gas-phase dissociative electron attachment e⁻ + CF3CH=CHF → CF3 + CHF=CH⁻, parent molecule: (E)-1,3,3,3-tetrafluoropropene by B2GP-PLYP-D3(BJ)//ωB97X-D3(BJ) (remark: not checked against measurements) -> 0 K thermochemical threshold energy 3.19 eV
bare TiN(100) slab, reaction [C5H7O2]* + MoCl5 → Cl* + [C5H7O2]MoCl4* at a full inhibitor layer of acetylacetone (enol) (bound by Hacac → C5H7O2* + ½ H2; 3.4 per nm²), 1.78 nm² cell, gas at 10 Pa by transition-state theory on rev-vdW-DF2//r²SCAN+rVV10 (remark: not checked against measurements; each molecule is taken to wait as the bound ion; from a constrained structure, not a true saddle; other bonds change too; the adsorbed precursor is ionized, so this holds only at about one per cell; the product can fall back, so it assumes a further step that takes 1 s; with estimated vibrations) -> log10 of the net rate per site in s⁻¹ at 250 °C, ignoring competing reactions -12.4, log10 of the net rate per site in s⁻¹ at 400 °C, ignoring competing reactions -8.9, log10 of the net rate per site in s⁻¹ at 550 °C, ignoring competing reactions -9.6
substitutional I at a lattice site 4.5 Å below the stepped Rh(211) surface by rev-vdW-DF2 -> Δz of I from the topmost clean-surface atoms (positive outward) -4.51 Å, off-site displacement of I 0.03 Å, nearest I–Rh separation 2.74 Å, partial charge on I from Bader analysis 0.34 e, maximum host-atom displacement 0.11 Å
(20-21)[1-210] STGB in hcp Ru by r2SCAN meta-GGA -> nearest-neighbor Ru-Ru distance (shortest) 2.35 Å
amorphous In-Zn oxide (In:Zn = 1:3), Zn atom (bonded to 4 O; 3.17 Å from the defect) at an O vacancy (charge +2; the missing O was bonded to 2 In and 2 Zn; nearest metals In at 1.6 Å, Zn at 2.8 Å, In at 2.8 Å, Zn at 3.2 Å and Zn at 3.2 Å) by HSE06 on r²SCAN geometries (remark: such values missed their lab check; a learned potential made the glass; includes a lasting rearrangement of the glass) -> zinc-67 quadrupolar coupling C_Q 28.7 MHz
(0001) surface of β-Si3N4 bearing 6.0 NH2 and 6.0 NH per square nanometer, band of the N-H stretch of weakly hydrogen-bonded NH bonded to two Si (one mode per cell) at the reacting site before the step N-H* + SiMe3Cl → N-SiMe2Cl* + CH4, 1.5 nm² cell by DFT (PBEsol) (remark: such values missed their lab check in r2SCAN+rVV10) -> harmonic vibrational frequency 3162 1/cm
interstitial C near the interface of SiO2 on the polar faces of 4H-SiC, 1.0 Å into the amorphous SiO2 from interface 1, the Si face, (0001), of 4H-SiC against SiO2, bonded to 1 H + 1 O + 1 Si at charge +2, bonded to 1 O + 3 Si at charge -2 by HSE06 hybrid DFT (remark: one site in one model; this method missed its lab check) -> Fermi contact term of the C-13 hyperfine interaction on the highest-spin-density atom, charge state -1 49.9 MHz
In2O3 in the amorphous phase, O atom (bonded to 4 In at 2.08 to 2.39 Å), defect-free, quenched sample 1 by r2SCAN meta-GGA (remark: such values missed their lab check; a learned potential made the glass) -> C_Q (e²qQ/h) of ¹⁷O 2.00 MHz, quadrupole asymmetry parameter η 0.26
cubic CoSi2 in Fm-3m, migration of the copper interstitial by r2SCAN meta-GGA -> Q_B(Cu, TS) from Bader charge analysis 0.05 e, magnetic moment of Cu at the transition state 0.0 μ_B, relaxation volume ΔV_rel at the transition state 13.5 Å3, closest Cu-Si contact in the saddle-point configuration 2.34 Å, closest Cu-Co contact in the saddle-point configuration 2.56 Å
a-Al2O3 (7.2 OH/nm²), bis(ethylcyclopentadienyl)ruthenium adsorbed on a full inhibitor layer of aniline (bound by aniline + OH* → C6H6N* + H2O; 4.5 per nm²), 1.11 nm² cell by transition-state theory on HSE06-D3(BJ)//r²SCAN+rVV10 (remark: not checked against measurements; one patch of a glass that a learned potential made; the slab has a lower form; with estimated vibrations) -> activation energy for molecular desorption from the Arrhenius equation at 250 °C 0.62 eV, common logarithm of k_des in s⁻¹ for the molecularly adsorbed species leaving intact at 150 °C 10.9, common logarithm of k_des in s⁻¹ for the molecularly adsorbed species leaving intact at 250 °C 12.3
orthorhombic PdSn4 in Ccce, r2SCAN structure, axes c < a < b by r²SCAN+SOC + Boltzmann transport with a constant mean free path (remark: not checked against measurements) -> transverse orbital magnetoresistance Δρ/ρ at Bλ = 100 T nm (averaged over three axes) 5.5 %, transverse orbital magnetoresistance Δρ/ρ at Bλ = 1000 T nm (averaged over three axes) 140 %, longitudinal orbital magnetoresistance Δρ/ρ at Bℓ = 100 T nm, averaged over three axes 2.1 %, longitudinal orbital magnetoresistance Δρ/ρ at Bℓ = 1000 T nm, averaged over three axes 29 %
trigonal HgPt2Se3 in P-3m1 by r2SCAN meta-GGA -> lattice constant a 7.433 Å, c-axis lattice parameter 5.401 Å; vs expt.: a = 7.348, c = 5.295 Å (powder X-ray diffraction)
reaction CClI2(g) + e⁻ → CClI⁺(g) + I(g) + 2e⁻ by PBE0-D3(BJ)//ωB97X-D3(BJ) (remark: not checked against measurements) -> 0 K thermochemical threshold energy 10.41 eV
MoO2(NH)Cl* → MoO2(HCl)N* on the Mo/N-terminated β-Mo2N(001) surface by harmonic transition-state theory on RPBE//rev-vdW-DF2 -> lg(k_rev/s⁻¹) at 300 °C 11.5
gas-phase dissociation Si(OEt)⁺ → Si + OEt⁺ (rearranged) by ωB97M-V//ωB97X-D3(BJ) (remark: not checked against measurements) -> ΔE_diss(0 K) 4.90 eV
interstitial Cl in amorphous Ga-Zn oxide (Ga:Zn = 2:1), at a site where it rests at charge -1 as a chloride ion, with Cl bonded to Zn at 2.29 Å, Ga at 2.42 Å, Fermi level at the conduction band minimum, against ½Cl2 by HSE06 (relaxed in HSE06) (remark: a learned potential made the glass; not checked against measurements; one site in one model) -> E_form, charge state -1 -1.10 eV
a-InGaZnO4 (6.9 OH/nm²), surface O atom (bonded to H and Ga, and to Hf of the adsorbate; 0.9 Å below the adsorbate-free surface's top heavy atom) beside intact adsorbed Hf(NMe2)4, coverage 0.86 per nm² by HSE06 ΔSCF on r²SCAN+rVV10 geometries (remark: its lab check passed, but had no case like this; one small patch, and a learned potential made the glass; the surface is metastable, as it has a lower form) -> O 1s BE (vs. E_vac of the adsorbate-free surface, one-point calibration to experiment) 536.34 eV, oxygen 1s core-electron binding energy shift (ΔCEBE) from the same level in the substrate 1.80 eV
cubic Mo in Im-3m, ledge along [010] on the (100)-oriented surface, unreconstructed, one layer high, from the vicinal (301) surface with terraces 4.7 Å wide, for the Mo atom with 8 neighbours within 3.25 Å by DFT (PBEsol) -> outward displacement from the bulk position normal to the vicinal surface -0.21 Å, average relative bond-length change Δd/d_bulk -3.3 %, centre of the occupied d band (ε_d − E_F) -2.20 eV
free-standing (010) slab of polar orthorhombic (Pca21) Hf0.5Zr0.5O2 with 6 cation layers, polar axis c, Hf and Zr in alternate planes, 2×1 cell, bare by r²SCAN+rVV10 (remark: not checked against measurements) -> ⟨M–O⟩ bond length of 2-coordinated surface O atoms 1.97 Å, ⟨q_Bader⟩ of surface O_2c -1.22 e, ⟨M–O⟩ bond length of 3-coordinated surface O atoms 2.12 Å, ⟨q_Bader⟩ of surface O_3c -1.35 e, ⟨M–O⟩ bond length of 4-coordinated surface O atoms 2.22 Å, ⟨q_Bader⟩ of surface O_4c -1.37 e
Ca2Au2Pb in P4/mbm, r2SCAN structure by DFT (PBEsol) -> ⟨v_F⟩ 8.55 ×10⁵ m/s
aqueous Si(OH)3-OSi(OH)F2 + HF reaction (Si–O cleavage, SiO2 cluster model), 3 further explicit waters, etchant at 1 mol/L, associative path by LC-ωPBE-D3(BJ)/SMD//B3LYP-D4 (remark: this method missed its lab check) -> ΔG‡ at 25 °C (maximum rise in G from the reactants or any prior minimum) 39.7 kJ mol⁻¹, decadic logarithm of the Eyring–Polanyi rate per bond in s⁻¹ at 25 °C with etchant at 1 mol dm⁻³ 5.8
ZnS (wurtzite, P6_3mc), stress-free by HSE06 hybrid DFT -> a 3.834 Å, c-axis lattice parameter 6.279 Å
Mo single atom on pristine GaS monolayer, free-standing by RPBE on r²SCAN+rVV10 geometries (remark: not checked against measurements; the top is a crossing of two electronic states; a trap on the path costs more to leave; the highest hop lies on one face, not in the crossing; assumes that the spin changes freely) -> out-of-plane migration barrier through the layer from the landing site 0.34 eV
alpha-quartz SiO2, substitutional aluminum on the silicon site adjacent to substitutional germanium on the silicon site, charge 0, spin 1/2, about C1 symmetry, nucleus: Si with 4 O at 1.60 to 1.62 Å, 3.89 Å from the atom with the most spin by HSE06 hybrid DFT (remark: HSE06, which gave the structure, may spread the hole too far) -> net spin within the atom's Voronoi cell -0.001 electrons, site-projected net spin of s character (PAW sphere) -0.001 electrons, spin-up minus spin-down p occupation in the atom's PAW sphere -0.001 electrons, d-orbital spin population in the atom's PAW sphere 0.001 electrons